* Y5P (C2/m): PBEsol volume per atom 29.3 A^3/atom
* orthorhombic CdHg₃ZnSe₅ (#44), at 2 GPa: r2SCAN volume per atom 27.0 A^3/atom
* CuPt-ordered GaAlAs2 (R3m), +1.5% biaxial strain in the (0001) plane: SevenNet-0 (machine-learned potential) volume per atom 24.1 A^3/atom
* orthorhombic Ti₃Al (#59): r2SCAN volume per atom 16.6 A^3/atom [measured: Ti3Al (P63/mmc): volume = 16.72 Å³/atom (300 K, diffraction)]